DFT results

- In4GaSb5 in R3m: PBEsol lowest zone-centre optic mode frequency (negative when imaginary) 25.19 cm^-1
- wurtzite zinc(II) oxide in P63mc: HSE06@PBE calculated band-gap energy 2.46 eV [measured: band gap 3.16 eV (powder, diffuse reflectance)]
- silicon dioxide (SiO2) in I-4, (110) facet, 6.3 Å film: rigid-ion Morse (force field) (remark: doubtful) surface energy per unit area 1.80 J m⁻² [measured: SiO2 (amorphous): mean surface energy 0.259 J/m² (296 K, surface in air, HF solution calorimetry)]
- AlInO3 in R3c, neutral antisite aluminum on the indium sublattice, 40-atom cell: LDA calculated largest Eg near the Fermi energy 2.566 eV, calculated HOMO-LUMO gap 2.566 eV
- Co3Ge2SeS in R3m: PBE electronic density of states near the Fermi level (within about 0.4 eV) 0.611 states/eV per atom
- aluminium oxide (Al2O3) in Pbcn, (100) facet, 3.5 Å film: LDA ionization potential 6.38 eV
- antimony(III) selenide (Sb2Se3) in Pnma, two-dimensional crystal, 4 layers: r2SCAN+rVV10 calculated band-gap energy 0.97 eV [measured: bulk Sb2Se3 (orthorhombic, Pnma): band gap 1.2 eV]
- tantalum(V) oxide (Ta2O5) in Cmmm, substitutional zirconium impurity at the tantalum site, 1 in 8: PBEsol calculated largest Eg near the Fermi energy 2.380 eV, calculated HOMO-LUMO gap 0.000 eV [measured: undoped Ta2O5 (phase not stated): band gap 3.9 eV]
- Hg2TiSe4 in C2: r2SCAN average volume per atom 28.1 Å^3/atom
- RuNiSi in Pm: PBEsol unit cell dimension a 5.013 angstrom, unit cell dimension b 3.872 angstrom, unit cell dimension c 7.307 angstrom
- WAlN2 in P3m1: optB86b-vdW (remark: doubtful: it includes the strain energy of another functional's geometry) formation enthalpy -0.77 eV/atom
- In6TeS5, sheet: PBEsol formation enthalpy -0.49 eV/atom
- (110) MgZnSe2 surface in P4/mmm, 13.6 Å film: r2SCAN (remark: doubtful: the k-mesh, or the interpolation on it, may be too coarse) WF 5.24 eV
- (001) face-centered cubic ruthenium metal surface, 3.7 Å film: LDA WF 5.11 eV [measured: Ru (P63/mmc): work function 5.52 eV ((001) face)]
- calcite-type VBO3 in R-3c: PBE mass density 3.996 g/cm³, average nearest-neighbor distance 1.519 angstrom, unit cell dimension a 4.643 angstrom, unit cell dimension c 14.66 angstrom, mean interatomic distance between vanadium and its 6 nearest neighbouring atoms 2.039 angstrom [measured: a = 4.573, c = 14.32 Å (diffraction)]
- PaPt3 in P63/mmc, Zr substituting for Pa, 1 in 6: PBEsol electronic density of states near the Fermi level (within about 0.4 eV) 0.501 states/eV per atom
- (100) NbNi3 surface in Pmmn, 6.3 Å film: r2SCAN surface energy per unit area 2.33 J m⁻²
- (10-10) TiMoN2 surface in P-3m1, 12.3 Å film: PBE (remark: doubtful: it includes the strain energy of another functional's geometry) surface energy per unit area 1.45 J m⁻²
- (010) Mg4CdO5 surface in Immm, 6.5 Å film: LDA surface energy per unit area 0.95 J m⁻²
- (010) HfTi3N2 surface in Amm2, 10.4 Å film: r2SCAN average nearest-neighbor distance 2.077 angstrom, slab thickness between the outermost nuclei 9.539 angstrom, closest atom–atom distance 2.001 angstrom
- Li5In4 in P-3m1, (11-20) surface, 4.7 Å film: PBEsol surface energy per unit area 0.62 J m⁻²
- sodium azide (NaN3) in C2/m, (100) facet, 8.9 Å film: HSE06@PBE ionization potential 6.30 eV
- (010) HfZrSe4 surface in P21/m, 5.9 Å film: PBEsol (remark: doubtful: it includes the strain energy of another functional's geometry) surface energy per unit area 1.05 J m⁻²
- PdNi in P-6m2, neutral palladium monovacancy, 36-atom cell, Ni-rich: SevenNet-l3i5 (machine-learned potential) formation enthalpy 1.48 eV
- (110) V2CN surface in P4/mmm, 4.1 Å film: LDA surface energy per unit area 1.73 J m⁻²
- zirconium mononitride (ZrN) in P63/mmc, (10-10) facet, 5.5 Å film: PBEsol surface energy per unit area 1.66 J m⁻²
- InN in F-43m: PBEsol unit cell dimension a 4.980 angstrom [measured: a = 4.98 Å (3C, 298 K)]
- (11-20) TaSnS2 surface in P63/mmc, 4.9 Å film: r2SCAN+rVV10 (remark: doubtful: it includes the strain energy of another functional's geometry) surface energy per unit area 1.30 J m⁻²
- CuPt-ordered InGaAs2 in R3m, neutral antisite arsenic on the indium sublattice, 28-atom cell, from the pure elements: r2SCAN formation enthalpy 1.95 eV
- (010) Rh2O3(II)-type indium sesquioxide surface, 5.5 Å film: r2SCAN ionization potential 6.48 eV [measured: In2O3 (Ia-3): ionisation energy 8.15 eV]
- HfZrAuGa3 in R3m, substitutional tin impurity at the gallium site, 1 in 12: PBE electronic density of states near the Fermi level (within about 0.4 eV) 0.561 states/eV per atom
- (010) Mn2Fe2Co surface in Cm, 4.8 Å film: vdW-DF-cx (remark: doubtful) electronic density of states near the Fermi level (within about 0.2 eV) 1.346 states/eV per atom, spin polarization around the Fermi energy -5.45 %, maximum spin magnetic moment on a single atom 3.082 μ_B